Computed values

When CoMn2O4 (#141) is calculated with HSE06, the calculated E_g is 2.83 eV.
We ran HSE06 on InGa3N4 (Cm) and found that its calculated minimum direct band gap is 2.21 eV, its volumetric mass density is 6.39 g/cm3 and its signed distance to the hull of all other phases (positive above) is 72 meV per atom. Experiment gives InGa3N4 (alloy, P63mc) a band gap of 2.55 eV (film, 105 nm, 295 K, optical transmission).
When InSb3Te6 (P21/m) is calculated with r2SCAN+rVV10, the magnetic moment is 0.00 μB/atom.
When Sb4Te3 (#166) is calculated with LDA, the E_f is -0.08 eV atom⁻¹.
We ran r2SCAN with independent particles and HSE06's gap, where absorption reaches 1 per μm on AgIn2AsTe2 (#9) and found that its photon energy at α = 1 × 10⁴ cm⁻¹ is 0.87 eV.
When Y5Sb3 (P63/mcm) is calculated with r²SCAN, the a* − b* is 3.5.
When Zr2Te3 (#163) is calculated with r²SCAN, the E_f is -1.07 eV atom⁻¹.
We ran an optimally tuned hybrid (PBE-based, with a spin-orbit correction) on In2Ga3As3S3 (#25) and found that its calculated smallest vertical gap minus fundamental gap at the optimally tuned hybrid level is 0.00 eV.
We ran r2SCAN+rVV10 on Ti4MoTe4 (#87) and found that its modulus of rigidity is 34 GPa and its Young's modulus E is 82 GPa.
When Mg2Ge3O8 (P4332) is calculated with HSE06, the calculated E_g is 5.36 eV.
We ran r²SCAN on Co21Ge2B6(100) (#225) and found that its surface energy γ is 2.30 J/m^2.
When AgInAl4Te8 (#5) is calculated with r²SCAN, the volumetric mass density is 4.90 g/cm3, the signed distance to the hull of all other phases (positive above) is 0 meV per atom and the cohesive energy per atom is 3.21 eV atom⁻¹.
We ran r²SCAN on Na2Ba2In (#139) and found that its current spin polarisation (positive for majority spin) is 0.00 %, its ω_p,min over all directions is 2.63 eV, its intraband plasma frequency maximised over crystal directions is 3.69 eV, its product of bulk resistivity and electron mean free path is 23.8 10⁻¹⁶ Ω m², its resistivity times electron mean free path along the axis where the product is smallest is 20.0 10⁻¹⁶ Ω m² and its resistivity × electron MFP, worst axis is 38.1 10⁻¹⁶ Ω m².
We ran r²SCAN on CsP3O8 (#147) and found that its calculated minimum direct band gap is 6.09 eV.
When La3Pt2 (#148) is calculated with r²SCAN, the ħω_p (r²SCAN) is 2.18 eV, the r2SCAN resistivity of a square wire of width 8 nm at room temperature is 242.0 μΩ cm, the phonon-limited resistivity at 77 K from the Ziman formula (r2SCAN) is 49.68 μΩ cm, the electron transport lifetime τ_tr at room temperature (Drude model, r2SCAN) is 4.7 fs, the temperature coefficient of the phonon-limited resistivity at room temperature in r2SCAN is 0.339 % per K and the maximum-to-minimum directional resistivity ratio is 1.04.
When Cd2TeS (#160) is calculated with strained cells' stresses (r2SCAN+rVV10), the AMSET input longitudinal modulus is 69 GPa.
When Nb3Si (#82) is calculated with r²SCAN, the volumetric mass density is 7.48 g/cm3, the signed distance to the hull of all other phases (positive above) is 47 meV per atom, the cohesive energy per atom is 6.44 eV atom⁻¹ and the DOS at the Fermi level is 0.69 per eV per atom. As measured, Nb3Si (Ti3P type, P42/n) has a density of 7.52 g/cm³ (from lattice parameters).
When Sc4Co3Al16 (#123) is calculated with r²SCAN, the average volume per atom is 16.2 Å3/atom.
We ran Boltzmann equation in r2SCAN+U on CoO2 (#12) and found that its mode-averaged phonon linewidth normalized by frequency at room temperature in r2SCAN with a Hubbard U correction is 0.4 %.
When TbPdAs (#62) is calculated with r²SCAN, the E_f is -1.33 eV atom⁻¹.
We ran HSE06 on Ti3Sn7O20 (Cmmm) and found that its calculated minimum direct band gap is 3.70 eV and its calculated band-gap energy (incl. SOC) is 3.70 eV.
When Mn3FeGe2 (#72) is calculated with r2SCAN+rVV10, the average volume per atom is 14.4 Å3/atom.
We ran r²SCAN on ferroelectric orthorhombic ZrO2 and found that its lattice thermal conductivity along the most conductive direction at room temperature (BTE, r2SCAN) is 9.73 W/m-K.
When MgTi2O4 (#63) is calculated with r2SCAN+rVV10, the modulus of rigidity is 104 GPa and the Young's modulus E is 267 GPa.